Cu2MgV2O8 (P21/c): calculated and measured properties

Volume. Calculations give 11.86 Å³/atom with r2SCAN+U and 11.82 Å³/atom with r2SCAN. Experiment gives 11.92 Å³/atom (diffraction).